compound & space group & theory & volume [Å³/atom] & observed \\
\hline
NaO₂Sc & I4̄2d & HISS & 15.1 & NaO2Sc (R-3m): volume = 11.77 Å³/atom (diffraction) \\
AtAu & F4̄3m & HISS & 36.6 & - \\